{"formula": "MgZnO2", "sg": "No. 31", "case": "+1.6% biaxial strain in the (001) plane", "experimental value": "Mg0.5Zn0.5O (alloy): band gap 4.5 eV (film)", "xc": "HSE06@PBE", "theoretical VBM–CBM gap [eV]": 3.5}
{"formula": "SrCrGeO5", "sg": "No. 15", "xc": "PBE+U", "mean atomic volume [Å³/atom]": 13}
{"formula": "InGaAl2O6", "sg": "No. 146", "xc": "PBEsol", "effective mass of electrons [m₀]": 0.30}
{"formula": "Cd3HgZn2S6", "sg": "Cm", "case": "+2.4% uniaxial strain along [100]", "xc": "r2SCAN", "mean atomic volume [Å³/atom]": 24}
{"formula": "NbW2TiSe8", "sg": "No. 156", "xc": "PBE", "theoretical VBM–CBM gap [eV]": 0.0}
{"formula": "Cs3BiSbBr9", "sg": "No. 156", "case": "+3.38% shear strain between [11-20] and [1-100]", "xc": "PBEsol", "average nearest-neighbor distance [angstrom]": 2.997, "minimum distance from Sb to its nearest neighbors [angstrom]": 2.652, "largest Sb–ligand distance in the first coordination shell [angstrom]": 2.930}
{"formula": "CuAu-type CuInSe2", "experimental value": "CuInSe2 (I-42d): highest zone-centre phonon 212 cm⁻¹ (unpolarised far-infrared reflectivity)", "xc": "r2SCAN", "remark": "without LO-TO splitting", "highest optical phonon frequency at Γ [cm^-1]": 208}
{"formula": "MgPb3", "sg": "No. 221", "xc": "MACE-MPA-0 (machine-learned potential)", "lowest optical-branch frequency at the BZ center (negative for an imaginary mode) [cm^-1]": 42.25}